First-principles data

crystal	symmetry	case	method	result	measured
Ga6N5P	Cm	+2% biaxial strain in the (001) plane	PBE	energy relative to the unstrained cell 8.616 meV/atom; mean in-plane stress, positive in tension 5.210 GPa	-
CoLi2Cl4	Cmmm	+1.6% uniaxial strain along [100], other dimensions held	LDA+U	largest spin moment on one atom 2.615 μB	unstrained CoLi2Cl4 (Cmmm): ordered moment 2.1 μB (for Co, 1.5 K, zero-field neutron powder diffraction)